1. spinel ZnGa₂O₄: HSE06 computed least direct gap 4.61 eV
2. CsLaRu₂O₇ (P4/mmm): PBEsol net moment 0.00 μB/atom
3. hollandite KTi₄O₈: PBE volume 12.0 Å³/atom
4. LuCrSe₃ (Cmcm): r2SCAN density 7.36 g/cm³, energy above competing phases 64 meV/atom, cohesive energy 4.48 eV/atom
5. CsPS₃ (R3): r2SCAN+rVV10 energy of formation -0.79 eV/atom
6. MnSe (P3̄m1): HSE06 computed band gap 2.75 eV; vs lab value: MnSe (NaCl type, Fm-3m): band gap 2.5 eV
7. K₂MnPdF₆ (P4/mmm): r2SCAN+U volume 15.4 Å³/atom
8. BiTaO4 (I41/amd): r2SCAN computed band gap 3.34 eV; vs lab value: BiTaO4 (P-1): band gap 2.77 eV (powder, UV-visible diffuse reflectance)